crystal, symmetry, system, method, remark, result, measured
hexagonal-diamond Ge, P63/mmc, +1.2% isotropic strain within the (11-20) plane, optB88-vdW, without LO-TO splitting, highest zone-center phonon 266 cm-1, "unstrained Ge (4-layer polytype, P63/mmc): highest zone-centre phonon 299 cm⁻¹ (powder, Raman)"
HgCaI2, R-3m, -, PBEsol, -, lowest optical phonon at the zone centre (negative if imaginary) 18.51 cm⁻¹; mean electronic relative permittivity 4.187; long-wavelength refractive index (mean over directions) 2.046; birefringence (extraordinary less ordinary index) 0.043, -
ordered Sc0.25In0.375Ga0.375N, P3m1, -, PBEsol, -, lowest optical phonon at the zone centre (negative if imaginary) 41.47 cm⁻¹, -
Ni2AuSn2, P3m1, -, HSE06, -, lowest optical phonon at the zone centre (negative if imaginary) 66.52 cm⁻¹, -
ordered TaSi1.5Ge0.5C2, I-4m2, -3% isotropic strain within the (110) plane, r2SCAN, without LO-TO splitting, highest zone-center phonon 758 cm-1, -
Cr2S3Se, P3m1, at 4 GPa, PET-MAD-S 1.6+D3(BJ) (machine-learned potential), -, volume 16 Å³/atom, -
ordered K0.5Na0.5TlI2, P2/m, -, r2SCAN, without LO-TO splitting, highest zone-center phonon 126 cm-1, -
B3 MgO, -, -, r2SCAN, -, volume 12 Å³/atom, "MgO (Fm-3m): volume 9.35 Å³/atom (300 K, diffraction)"
MoW2Ta, Immm, at 8 GPa, r2SCAN, without LO-TO splitting, highest zone-center phonon 266 cm-1, -
Al2GaAs3, P3m1, -2% isotropic strain within the (10-10) plane, HSE06, -, calculated band gap 1.9 eV, -
SnGeSb2S5, R3m, -, HSE06, -, calculated smallest direct gap 0.214 eV, -
AlIr2Sr2Si, P4mm, -4.5% isotropic strain within the (001) plane, PBEsol, -, lowest optical phonon at the zone centre (negative if imaginary) 100.0 cm⁻¹, -
Mg5HgS2Se2Te2, P1, -, r2SCAN, -, lowest optical phonon at the zone centre (negative if imaginary) 37.23 cm⁻¹, -
HfSrF6, R-3m, -, LDA, doubtful: it includes the strain energy of another functional's geometry, formation energy -4.0 eV/atom, -
CuAgZr2, P4mm, -, PBEsol, without LO-TO splitting, highest zone-center phonon 219 cm-1, -
gamma-CuTi-type AgTi, -, +1.6% uniaxial deformation along [110], EAM (force field), -, volume 18 Å³/atom, unstrained AgTi (P4/mmm): volume 17.17 Å³/atom (diffraction)
Al2AsSb, R3m, -1% uniaxial strain along [11-20], r2SCAN, -, volume 26 Å³/atom, -
La4Zr, R-3m, at 2 GPa, PET-MAD-S 1.6 (machine-learned potential), -, volume 31 Å³/atom, -
PtPdBa2H8, C2/m, -, r2SCAN, -, lattice constant a 8.693 Å; lattice constant b 5.098 Å; lattice constant c 8.698 Å; density 5.659 g/cm³; mean distance to the nearest neighbour 1.837 Å; β of the conventional cell 117.2 °, -
RhRuFeGe, F-43m, -, WC, doubtful: it includes the strain energy of another functional's geometry, formation energy -0.2 eV/atom, -
Ba4Tl3InAs4, Cm, -, optPBE-vdW, -, formation energy -0.8 eV/atom, -
TaIrRhIn, I-4m2, -, PBEsol, -, formation energy -0.4 eV/atom, -
ordered In0.5Al0.5S, Pnma, in the InAlSe2 lattice, HSE06, -, calculated band gap 1.8 eV, -
RuCu3Ni2, P3m1, -, optB88-vdW, -, magnetic moment 0.2 μB/atom, -